## CaBi2ZrO6 in R3, no. 146
HSE06 results
ΔHf: -2.28 eV per atom

## C4H6Cl10Si4 in P-1, at 2 GPa
rVV10 results
electron effective mass: 0.91 m0

## NbVTi4Si2C8 in Pm
r2SCAN results
ΔHf: -0.20 eV per atom

## TiTa4Co5 in P4/mmm
PBEsol results
atomic volume: 13.4 Å3/atom

## CdPbHg4Se2Te4 in C2
GW (G₀W₀@PBEsol) results
calculated Eg: 1.78 eV

## LaPd2Al2 in P4/nmm, no. 129, (001)-plane biaxial strain: +1.5%
PBEsol results
lowest ω_opt(Γ) (< 0 if imaginary): 42.21 cm⁻¹

## Pt2AsN3 in P21, no. 4
LDA results
remark: doubtful: it includes the strain energy of another functional's geometry
ΔHf: 0.05 eV per atom

## Nb2Cu in P63/mmc, no. 194
PBEsol results
atomic volume: 15.6 Å3/atom

## ilmenite-type zinc metasilicate in R-3, no. 148, +3.6% [0001] uniaxial strain, lateral dimensions fixed
r2SCAN results
electron effective mass: 0.35 m0

## VNi5 in Cmmm
MEAM (force field) results
remark: doubtful: it relaxed to a cell whose proportions differ from the given one's by over 8%; without LO-TO splitting
highest optical phonon frequency at Γ: 470 cm⁻¹

## Ga2BPAs2 in Imm2, no. 44
evGW0@PBEsol results
calculated Eg: 1.02 eV

## modified spinel magnesium orthosilicate, (001)-plane biaxial strain: +3.6%
rigid-ion Morse (force field) results
atomic volume: 10.3 Å3/atom
measured: unstrained Mg2SiO4 (Imma): volume = 9.61 Å³/atom (diffraction)

## Mg3VO4 in Cmmm, no. 65
r2SCAN results
ΔHf: -2.83 eV per atom

## V10MnCuSi4 in I-42m, no. 121, at p = 5 GPa
PBEsol results
atomic volume: 12.0 Å3/atom

## Nb2Ag in Fmmm, no. 69
r2SCAN results
atomic volume: 17.6 Å3/atom

## NpMn2Ge2 in I4/mmm, no. 139
r2SCAN results
remark: not the ground state
N(E) within ~0.2 eV of EF: 0.506 states/eV per atom
degree of spin polarisation around EF: -36.38 %
maximum atom-resolved spin moment: 3.751 Bohr magnetons